Calculated properties

rocksalt TlBr, +2.4% [001] uniaxial strain by DFT-PBE => volume 39.4 Å³ per atom [experimental value: unstrained TlBr (Pm-3m): volume 31.52 Å³/atom (diffraction)]
HfTi3Si4 in Pm, -4.5% biaxial strain in the (001) plane by DFT-PBE => volume 14.8 Å³ per atom
Li2VSiO5 in P4/nmm by PBE+U => volume 10.4 Å³ per atom [experimental value: volume 9.98 Å³/atom (293 K, diffraction)]
beta-P4S5 by rev-vdW-DF2 => volume 22.5 Å³ per atom [experimental value: volume 23.20 Å³/atom (diffraction)]
Pb2SSe in P4/mmm, no. 123 by DFT-PBEsol => volume 27.1 Å³ per atom
Sr2TiMnO6 in Fm-3m by SevenNet-0 (machine-learned potential) (remark: not the ground state) => volume 11.8 Å³ per atom
Ag3Cu3Sn2 in Pm, no. 6, ε_biax = +1.5% in the (001) plane by PET-OMAD-S (machine-learned potential) => volume 16.2 Å³ per atom
Bi7AsTe4 in P3m1, no. 156 by PBE+D3(BJ) => volume 32.0 Å³ per atom